First-principles data

Within DFT (PBEsol), hexagonal SrMnO₃ (P6₃/mmc, No. 194) ([11̄00] axis strained uniaxially by +1.6%) (remark: not the ground state) is found to have a calculated energy gap of 0.25 eV. Experiment gives SrMnO3 (4H hexagonal perovskite, P63/mmc) a band gap of 2.5 eV (film, UV-Vis transmission).
InGaZnO₄ (R3m, No. 160) was studied in DFT (PBEsol), where its cell parameter a equals 3.318 Å, its unit-cell parameter c equals 25.80 Å, its theoretical density equals 6.359 g/cm3, its ⟨d_NN⟩ equals 1.985 Å, its shortest O–neighbor distance in the first coordination shell equals 1.915 Å and its largest O–ligand distance in the first coordination shell equals 2.196 Å. In the lab, InGaZnO4 (R-3m) shows a density of 6.1 g/cm³ (single crystal, epitaxial film, X-ray reflectivity).
NaCl-type LiH was studied in GW (G0W0 from PBE), where its calculated energy gap equals 4.84 eV.
Within PET-MAD-S 1.6 (machine-learned potential), Si₃As₄ (I4̄3d, No. 220) is found to have an E_f of 0.14 eV atom⁻¹.